r2SCAN meta-GGA run on YMn2Si2 (space group I4/mmm) finished: energy gain of noncollinear order over the lowest collinear state = 117.6 meV per magnetic atom, energy gain of noncollinear order at fixed geometry = 86.2 meV per magnetic atom, stabilisation energy of non-coplanar magnetic order with respect to the lowest-energy planar or collinear order = 0.0 meV per magnetic atom, energy gain of the lowest magnetic state found (collinear or noncollinear) over the trial's own order = 117.6 meV per magnetic atom, angle between the nearest non-collinear spins = 89 deg, net moment per magnetic atom from an unconstrained noncollinear calculation = 0.00 μB
AFQMC on cohesion (against r²SCAN) run on ordered AlSb0.5P0.5 (space group I-42d) finished: auxiliary-field quantum Monte Carlo correction to the cohesive energy = 0.12 eV/atom
r²SCAN+rVV10 run on Bi2Po3 (space group R-3m) finished: ΔE_f = -0.16 eV/atom
r2SCAN meta-GGA run on ZnBeGe2N4 (space group I-4) finished: bulk modulus = 197 GPa
HSE06, as a correction to r²SCAN run on Co2Mn3O8 (space group Pmn2_1), (010) face, against: water (remark: a learned potential puts a cut that couldn't be used 0.15 J/m² lower) finished: ionization energy I from DFT-HSE06 = 7.27 eV, HSE06 electron affinity = 5.04 eV
r²SCAN+rVV10 run on AgHg2GaTe4 (space group I-42m) finished: bulk modulus = 46 GPa
r²SCAN+rVV10 run on HfO2 (space group P4_2/nmc) finished: shear modulus μ = 74 GPa, Young's modulus = 199 GPa [observed: HfO2 (P21/c): shear modulus = 109.2 GPa (powder, sonic resonance at room temperature); HfO2 (monoclinic, P21/c): Young's modulus = 246 GPa (ceramic, 298 K)]
HSE06 hybrid DFT run on Cs3Ag3As2 (space group R-3m) finished: theoretical energy band gap = 2.01 eV
HSE06 hybrid DFT run on olivine-type Na2BeF4 finished: theoretical energy band gap = 9.14 eV
r2SCAN meta-GGA run on NaBaScSi2O7 (space group P21/m) finished: bulk modulus = 96 GPa
the RPA on formation and cohesion (on r²SCAN's orbitals) run on C4H7O4N7 (space group P-1) finished: E_coh (RPA) = 3.99 eV/atom, RPA formation energy = 0.01 eV/atom
r²SCAN+rVV10 run on Pb4SnTe5 (space group R-3m) finished: mean atomic volume = 33.7 Å³ per atom
r2SCAN meta-GGA run on chalcopyrite LiGaTe2 (space group I-42d) finished: theoretical energy band gap = 2.07 eV [observed: band gap = 2.41 eV (chalcopyrite, single crystal, 298 K)]
r2SCAN meta-GGA run on TiFeSi (space group P-62m) finished: shear modulus μ = 100 GPa, Young's modulus = 249 GPa
r2SCAN meta-GGA run on Y2ZnSi3 (space group Imm2), (110) face finished: workfunction = 3.88 eV
HSE06 hybrid DFT run on SbSeBr (space group Pnma) finished: theoretical direct band gap = 2.15 eV
r2SCAN meta-GGA run on Bi2ZnO5 (space group Pbca) finished: magnetization M = 0.00 μ_B/atom
r2SCAN meta-GGA run on SiTeS (space group P2_1/c) finished: magnetization M = 0.00 μ_B/atom
HSE06 hybrid DFT run on orthorhombic MgGeN2 (space group Pna2_1) finished: theoretical energy band gap = 4.11 eV [observed: MgGeN2 (Pna21): band gap = 4.28 eV (film, optical transmittance)]
r²SCAN+rVV10 run on BaCa2N2 (space group P-3m1) finished: mass density = 4.13 g/cm³, decomposition energy ΔE_d (compound minus competing phases) = 61 meV atom⁻¹, cohesive energy E_c = 4.07 eV/atom
r2SCAN meta-GGA run on Nb4BeC2 (space group Cmcm), (131) face finished: γ_surf = 2.80 J/m²
r²SCAN+rVV10 run on AgZn2InSe4 (space group I-42m) finished: bulk modulus = 61 GPa
an independent-particle absorption spectrum (r²SCAN+U, shifted to HSE06's gap) run on Mg3FeO4 (space group C2/m), gap: HSE06, wavelength: 589, thickness: 500 finished: theoretical absorption onset relative to the band gap = 1.53 eV, real part of the complex refractive index at 589 nm = 1.85, optical anisotropy Δn (589 nm) = 0.017
r2SCAN meta-GGA run on PbCuF6 (space group P-1) finished: bulk modulus = 25 GPa
r²SCAN+U+rVV10 run on Cd2MnI6 (space group P-31m) finished: mean atomic volume = 35.3 Å³ per atom
r²SCAN+U run on inverse spinel NiFe2O4 (space group Imma) finished: ΔE_f = -1.60 eV/atom [observed: NiFe2O4 (trevorite, Fd-3m): formation enthalpy = -258.1 kcal/mol]
r²SCAN+DMFT at 600 K with a fixed double counting run on Mn5Ge (space group Cmmm) finished: share of the density of states projected onto magnetic ions at the poorer gap edge in dynamical mean-field theory (0 if there is no gap or a wide band sets it) = 0.00 %, DMFT lasting moment m averaged over the Mn sites = 2.76 μB
r²SCAN+U run on alpha-V2O5 finished: bulk modulus = 64 GPa [observed: bulk modulus = 50 GPa]
r2SCAN meta-GGA run on EuAgF4 (space group I4_1/amd) finished: mass density = 6.33 g/cm³, decomposition energy ΔE_d (compound minus competing phases) = -2 meV atom⁻¹, cohesive energy E_c = 4.47 eV/atom
r2SCAN meta-GGA run on Ba2Mg3H10 (space group C2/m), (10-1) face finished: γ_surf = 0.53 J/m²
r2SCAN meta-GGA run on MgTaOs2 (space group Fm-3m), (331) face finished: γ_surf = 2.85 J/m²
r2SCAN meta-GGA run on Li5PS (space group P4/mmm) finished: bulk modulus = 44 GPa